PBEsol predicts that HfTaCu2 (P-6m2) has an incompressibility of 144 GPa.

PBEsol predicts that the lead silver sulfide PbAg₂S₂ (P3̄m1, No. 164) has an incompressibility of 71 GPa.

PBEsol predicts that the mercury zinc telluride HgZn₂Te₃ (I4̄m2, No. 119) has an incompressibility of 47 GPa.

PBEsol gives the titanium molybdenum boride Ti₂MoB₆ (R3̄m, No. 166) an incompressibility of 288 GPa.

PET-OMAD-S (machine-learned potential) predicts that Cu3Sc2GaO6 (C2/m) has an incompressibility of 149 GPa.

PET-OMAD-S (machine-learned potential) gives gamma-VH₂ an incompressibility of 167 GPa.

PBEsol gives the magnesium silver antimonide MgAgSb (F4̄3m, No. 216) an incompressibility of 67 GPa.

r2SCAN gives the Nb-W-Al compound Nb₃W₃Al₂ (R32, No. 155) an incompressibility of 211 GPa.

PET-OMAD-S (machine-learned potential) gives the cadmium telluride CdTe an incompressibility of 41 GPa. When CdTe (F-43m) is measured, the bulk modulus is 42 GPa (zincblende, powder, high-pressure XRD).

PBEsol predicts that ordered MoSb₀.₅P₀.₅ (P6̄m2, No. 187) has an incompressibility of 192 GPa.

PET-OMAD-S (machine-learned potential) predicts that the potassium lanthanum sulfide KLaS₂ (R3̄m, No. 166) has an incompressibility of 37 GPa.

PBEsol gives Ga3P2N (I-4m2) an incompressibility of 105 GPa.

PET-OMat-S (machine-learned potential) predicts that B1 Ga3 P4 (P4̄3m, No. 215) has an incompressibility of 90 GPa.

PBEsol predicts that IrO2 (P42/mnm) (at 6 GPa) has an incompressibility of 330 GPa.

LDA gives Cl1 H1 K2 (P4/mmm, No. 123) an incompressibility of 21 GPa.

PET-OMAD-S (machine-learned potential) gives TaNbC2 (P4/mmm) an incompressibility of 290 GPa.